DFT results

Formula & Symmetry & Case & Theory & Remark & Result & measured \\
\hline
ScInO3 & #155 & - & SCAN & doubtful: it includes the strain energy of another functional's geometry & heat of formation -2.85 eV per atom & - \\
LiAsSe2 & #166 & - & PBEsol & - & average electron effective mass 0.16 m₀ & - \\
CrCoSr3O6 & #167 & - & PBE+U & - & atomic volume 13.0 Å3/atom & - \\
NbScSi2 & #31 & +1.2% biaxial strain in the (010) plane & PBEsol & - & ΔE vs. the undeformed cell 3.852 meV atom⁻¹; average of the two in-plane principal stresses (tension taken as positive) 3.293 GPa & - \\
W2Te3S & - & freestanding sheet, +3% biaxial strain in its plane & PBEsol & doubtful & conduction band minimum below the vacuum level 4.26 eV & - \\
calcite-type vanadium borate & - & - & r2SCAN & without LO-TO splitting & ω_max(Γ) 1193 cm-1 & - \\
Mg5PbSe6 & #156 & - & PBE & - & heat of formation -1.10 eV per atom & - \\
Cd4Ni2Dy5 & #55 & - & PBE & - & atomic volume 23.2 Å3/atom & - \\
V2Se5 & #139 & at 4 GPa & r2SCAN & - & a-axis length 6.416 Å; c-axis length 10.64 Å; crystallographic density Dx 3.767 g/cc; mean nearest-neighbour distance 2.265 Å; shortest bond length from V to its first coordination sphere 2.199 Å; longest V bond length in the first coordination shell 2.315 Å & - \\
ZnCdSe2 & #160 & on the lattice of CdZnS2 & PBE & - & frequency of the lowest Γ-point optical mode (negative values denote imaginary frequencies) 22.33 cm-1 & - \\
Sn2Cs2Cl3Br3 & #99 & -0.8% biaxial strain in the (110) plane & PBEsol & - & a-axis length 5.652 Å; c-axis length 11.27 Å; crystallographic density Dx 3.916 g/cc; mean nearest-neighbour distance 2.995 Å; shortest bond length from Cl to its first coordination sphere 2.711 Å; longest Cl bond length in the first coordination shell 2.827 Å & - \\
AlGaN2 & #8 & -2% biaxial strain in the (010) plane & CHGNet 0.3.0 (machine-learned potential) & - & atomic volume 10.9 Å3/atom & - \\
GaScN2 & #166 & - & PET-OMAD-S+D3(BJ) (machine-learned potential) & - & elastic stiffness c44 86.95 GPa; Poisson's ratio (Hill) 0.291; longitudinal wave velocity of the polycrystalline aggregate 7.912 km s⁻¹; transverse sound velocity vt of the polycrystalline aggregate 4.295 km s⁻¹; elastic-constant Debye temperature TD 661.1 K & - \\
RbCsF2 & #123 & - & PBE+D3(BJ) & - & average electron effective mass 0.43 m₀ & - \\
NbSiC2 & #156 & -2.4% biaxial strain in the (0001) plane & PBEsol & - & N(E) within ~0.2 eV of EF 0.288 states/eV per atom & - \\
half-Heusler MnIrSb & - & -1.2% uniaxial strain along [001] & TPSS & - & magnetic moment per atom 1.02 μB per atom & unstrained MnIrSb (C1_b half-Heusler, F-43m): saturation moment per atom 1.27 μB \\
Ge9Si & I-4m2 & -2.4% biaxial strain in the (001) plane & Tersoff (force field) & - & ΔE vs. the undeformed cell 12.89 meV atom⁻¹; average of the two in-plane principal stresses (tension taken as positive) -3.947 GPa & - \\
Fe6NbPb4O16 & C2 & - & PBE+U & - & a-axis length 14.13 Å; b-axis length 10.09 Å; c-axis length 10.03 Å; conventional unit cell angle β 134.6 degrees & - \\
Ti2PbBaO6 & #38 & +0.8% uniaxial strain along [001] & PBEsol & - & average electron effective mass 0.77 m₀ & - \\
V2LiO4 & #227 & started as Imma & vdW-DF & - & magnetic moment per atom 0.42 μB per atom & - \\
cubic perovskite PbSnO3 & Pm-3m & - & PBE & - & calculated min. direct gap 2.561 eV & PbSnO3 (Fd-3m): band gap 2.8 eV (powder, UV-vis diffuse reflectance) \\
HfSi2Ge3 & I-4m2 & - & MACE-MPA-0 (machine-learned potential) & doubtful: it relaxed to a cell whose proportions differ from the given one's by over 8% & elastic stiffness c44 5.12 GPa & - \\
InCl (indium(I) chloride) & #63 & -2.4% uniaxial strain along [010] & PBEsol & - & atomic volume 27.3 Å3/atom & unstrained InCl (P213): volume 29.56 Å³/atom (diffraction) \\
Mo2TaTi & #123 & - & revPBE & - & N(E) within ~0.2 eV of EF 1.321 states/eV per atom; mean carrier speed at the Fermi energy 4.296 10⁵ m/s & - \\